Calculated properties

We ran GGA-PBEsol on tetragonal TiGeO4 (I-4m2, tetragonal) (1 + 1 superlattice) and found that its average high-frequency dielectric constant is 5.332, its n_avg (long-wavelength limit, mean over directions) is 2.309 and its birefringence (ne − no) is 0.015. We ran GGA-PBEsol on trigonal CdMgZn2Se4 (P3m1, trigonal) and found that its electron effective mass m* is 0.10 m_e. We ran LDA on monoclinic VSnS4 (P2/m, monoclinic) (remark: doubtful: it includes the strain energy of another functional's geometry) and found that its E_form is -0.7 eV atom⁻¹. We ran GGA-PBE on tetragonal ordered Zr0.5Ti0.5N (P4/mmm, tetragonal) (1 + 1 superlattice) and found that its volume per atom is 11 Å3/atom. When a freestanding sheet of CdCl2 (cadmium chloride) is calculated with PBE+D3, the VBM depth below vacuum is 8.0 eV. We ran GGA-PBEsol on monoclinic ordered Hf0.5Zr0.5O2 (Pc, monoclinic) and found that its electron effective mass m* is 1.54 m_e. We ran GGA-PBE on orthorhombic Ga2AlInSb4 (Pmm2, orthorhombic) (3 + 3 superlattice) and found that its mass density is 5.031 g/cm3, its average nearest-neighbor distance ⟨dNN⟩ is 2.719 Å, its a-axis lattice constant is 4.476 Å, its cell length b is 26.92 Å, its lattice constant c is 6.313 Å and its mean nearest-neighbour (NN) distance of aluminum for a coordination number of 4 is 2.711 Å. When hexagonal PbGeC2 (P6_3mc, hexagonal) is calculated with PET-OMat-S (machine-learned potential), the compression modulus is 122 GPa. When Sr2HfTaO6 (P4/mmm) (2 + 2 superlattice) is calculated with GGA-PBEsol, the volume per atom is 13 Å3/atom. We ran GGA-PBEsol on monoclinic ZrSiN2O (Cc, monoclinic) and found that its E_form is -1.9 eV atom⁻¹. We ran HSE06@PBE on a sheet of MoSe2 (two layers, turned 180°, Se over a hollow) and found that its VBM depth below vacuum is 5.3 eV. Experiment gives LuAuSn (F-43m) a volume of 23.58 Å³/atom (diffraction). When hexagonal LuAuSn (P6_3mc, hexagonal) is calculated with PET-OMAD-S (machine-learned potential), the volume per atom is 22 Å3/atom.